* hemusite (MoSnCu6S8): DFT (r2SCAN) mass per unit volume 4.503 g cm⁻³, mean nearest-neighbour distance 2.295 Å, a 10.79 Å, average distance from the Mo site to its 4 nearest neighbors 2.255 Å [measured: MoSnCu6S8 (hemusite): density 4.469 g/cm³ (calculated from X-ray cell)]
* cubic Ni7Co [Fm-3m], -0.5% (001) biaxial strain: MACE-MPA-0 (machine-learned potential) energy difference ΔE with respect to the unstrained lattice 0.474 meV atom⁻¹, ⟨σ_∥⟩ (tension positive) -1.407 GPa
* tetragonal InLaMg2Si [I4mm]: DFT (PBEsol) D(E) averaged from about 0.2 eV below to about 0.2 eV above E_F 0.563 states/eV per atom
* Sc2ZrAs3 [I4/mmm], on the lattice of Sc2TiAs3: DFT (r2SCAN) mean nearest-neighbour distance 2.674 Å, average distance from the Zr site to its 6 nearest neighbors 2.689 Å
* BaLaCuS3 [Cmcm]: MACE-MPA-0 (machine-learned potential) (remark: without LO-TO splitting) top zone-centre optical mode 295 cm^-1
* Rb2MnF6 [P63mc], spins ferromagnetic: DFT (r2SCAN) a 5.898 Å, unit-cell parameter c 9.572 Å, mass per unit volume 3.914 g cm⁻³, mean nearest-neighbour distance 2.068 Å [measured: Rb2MnF6 (P63mc): a = 5.855, c = 9.503 Å (diffraction); Rb2MnF6 (hexagonal, K2MnF6 type, P63mc): density 3.98 g/cm³ (X-ray density)]
* SrSn2NiF8 [P2/m]: DFT (PBEsol) ΔH_f -2.42 eV/atom
* tetragonal Mn2HfAs2 [I4/mmm]: hybrid DFT (HSE06) mean atomic volume 14.5 Å^3/atom